Simulation summary

## rhombohedral ordered Mg0.5Zn0.5O (R-3m), (10-10)-oriented surface, t_film = 3.5 Å
HSE06@PBE results
IP: 6.78 eV

## 3C-gallium phosphide
WC results
average volume per atom: 20.6 Å^3/atom
measured: volume 20.24 Å³/atom (diffraction)